crystal; space group; system; method; result; measured
Be3H4ClF; P1, triclinic; -; DFT (r2SCAN); net magnetic moment μ 0.0 μB/atom; -
ScTiN2; Fd-3m, cubic; -; DFT (r2SCAN); "mass density 4.87 g cm⁻³; decomposition energy ΔEd (compound minus competing phases) -2 meV per atom; E_coh per atom 6.64 eV atom⁻¹; density of states at the Fermi level 0.30 per eV per atom"; -
Rb2PtF6; P-3m1, trigonal; -; hybrid DFT (HSE06); calculated Eg^dir 4.93 eV; -
CaMgIr4B4; F222; -; DFT (r2SCAN); "G-modulus 56 GPa; tensile modulus 152 GPa"; -
K7Gd4Cu4Mo8O40; P1; -; DFT (r2SCAN); "mass density 4.39 g cm⁻³; decomposition energy ΔEd (compound minus competing phases) 49 meV per atom; E_coh per atom 5.33 eV atom⁻¹; density of states at the Fermi level 0.12 per eV per atom"; -
Rb2NaAu3As2; R-3m; -; r2SCAN+rVV10; "G-modulus 11.7 GPa; tensile modulus 31.1 GPa"; -
CoAl3O6; R3; -; r2SCAN+U; "G-modulus 166 GPa; tensile modulus 409 GPa"; -
LiNi2F5; P-1, triclinic; -; DFT (PBE); mean atomic volume 11 A^3/atom; -
CsMn2P2; I4/mmm; -; r2SCAN+rVV10; "highest magnetic moment on any atom 3.47 μ_B; μ_0M_s 0.00 T; unsigned degree of spin polarisation at EF 0.0 %; E(lowest non-FM order) − E(FM) -257 meV per magnetic atom"; ordered moment 2.94 μB (for Mn, at 3.5 K, by neutron diffraction, on a powder)
MgSeO3; Pnma, orthorhombic; -; DFT (PBE); mean atomic volume 12 A^3/atom; -
Cs3FeO5; I4/mcm, tetragonal; -; r2SCAN+U; mean atomic volume 22 A^3/atom; -
Co7O8; I-4m2, tetragonal; -; r2SCAN+U; enthalpy of formation -1.1 eV atom⁻¹; -
Cs4Mn2PdF12; I4_1/amd, tetragonal; -; r2SCAN+U; net magnetic moment μ 0.0 μB/atom; -
SbAsO4; P2_1/m, monoclinic; -; DFT (r2SCAN); mean atomic volume 15 A^3/atom; volume 14.65 Å³/atom (diffraction)
RbSiBO4; F-43m, cubic; -; DFT (PBE); calculated Eg^dir 5.20 eV; -
K2FeVF6; I4/mmm, tetragonal; -; r2SCAN+U; net magnetic moment μ 0.0 μB/atom; -
W2Ni3Si; P63/mmc; -; DFT (r2SCAN); enthalpy of formation -0.3 eV atom⁻¹; -
La3MnBi5; P6_3/mcm, hexagonal; -; DFT (PBE); mean atomic volume 30 A^3/atom; volume 29.46 Å³/atom (193 K, diffraction)
VRe2O9; Cmc2_1, orthorhombic; -; constrained RPA (on r2SCAN's bands without spin); "ratio (cost of electron transfer between two ions)/(orbital broadening by hopping) 3.98; U/W (cRPA, frontier d bands) 5.25; Hubbard parameter U of the frontier d bands in the constrained random-phase approximation 2.9 eV"; -
La2Ni7; R-3m, rhombohedral; -; DFT (r2SCAN); mean atomic volume 15 A^3/atom; La2Ni7 (P63/mmc): volume 15.12 Å³/atom (diffraction)
KFeTeO6; P312, trigonal; -; r2SCAN+rVV10; "mass density 4.10 g cm⁻³; decomposition energy ΔEd (compound minus competing phases) -8 meV per atom; E_coh per atom 4.21 eV atom⁻¹"; -
Cu2B2CS2; I4/m; no spin; DFT (PBE); mean atomic volume 15 A^3/atom; -
CsSnCl3; R3c; -; hybrid DFT (HSE06); calculated bandgap energy 3.4 eV; CsSnCl3 (cubic perovskite, Pm-3m): band gap 2.83 eV (powder, 300 K, UV-visible diffuse reflectance)
GaTaO4; Pca2_1, orthorhombic; -; HSEsol; enthalpy of formation -2.5 eV atom⁻¹; -